Computed values

## KCdFBrCl [P1]
DFT-PBEsol results
volume: 26.6 Å³/atom

## Sn9Si7 [P3m1]
DFT-PBEsol results
volume: 27.7 Å³/atom

## SrNiPdGaSi [Pma2]
DFT-HSE06 results
volume: 18.1 Å³/atom

## Zr2Ru3IrSi2Ge [Amm2]
DFT-PBEsol results
volume: 15.0 Å³/atom

## C2N2S2Se [Pnma]
r²SCAN+D4 results
volume: 19.4 Å³/atom
experiment: volume = 20.39 Å³/atom (diffraction)

## CuNCO [P21/m], (001) plane strained biaxially by +0.75%
HSE06+D3 results
volume: 14.6 Å³/atom

## TaNbN [Cm], (001) plane strained biaxially by +1.5%
DFT-PBEsol results
volume: 13.4 Å³/atom

## PtAgF4 [C2/m]
AM05 results
volume: 15.4 Å³/atom

## CdSn2Se2Te [Fmmm]
DFT-PBEsol results
volume: 26.6 Å³/atom

## Mn2CrGeS6 [R3]
MACE-MPA-0 (machine-learned potential) results
volume: 18.0 Å³/atom

## La2IrO5 [I4/m], external pressure of 5 GPa
PET-OMAD-S (machine-learned potential) results
volume: 14.2 Å³/atom

## Rh6AgAuZn4 [I4/mmm]
DFT-r2SCAN results
volume: 14.1 Å³/atom